r²SCAN run on In6As5N (#157), -1.2% biaxial strain in the (0001) plane finished: volume = 25.4 Å³/atom
GGA-PBEsol run on In3Al2GaSe6, 2D sheet (remark: doubtful) finished: E_vac − E_VBM = 6.07 eV
GGA-PBEsol run on CaCu3Ti4O12 (#204), +1.5% biaxial strain in the (001) plane finished: theoretical band gap = 0.00 eV [measured: unstrained CaCu3Ti4O12 (Im-3): band gap 1.6 eV (powder, optical absorption at room temperature)]
PET-OMat-S (machine-learned potential) run on ordered Sn0.5Ge1.5Pb (#119) finished: B0 = 40 GPa